First-principles data

When Ni2CoCl6 (space group P-31m) is calculated with DFT (PBE), the volumetric mass density is 2.99 g cm⁻³, the ΔE vs. competing phases is 3 meV per atom and the cohesive energy of the solid is 3.22 eV per atom. When scheelite-type BaMoO4 (space group I41/a) is calculated with HSE06 hybrid DFT, the calculated bandgap energy is 5.73 eV. As measured, it has an optical gap of 4.43 eV (at an unstated temperature, by optical absorption, on a single crystal). We ran DFT (PBE) on K2Cu2TiSe4 (space group Cm) and found that its formation enthalpy is -0.94 eV per atom. When Li2Fe2(SO4)2F3 (space group P1) is calculated with r2SCAN+U, the formation enthalpy is -2.03 eV per atom.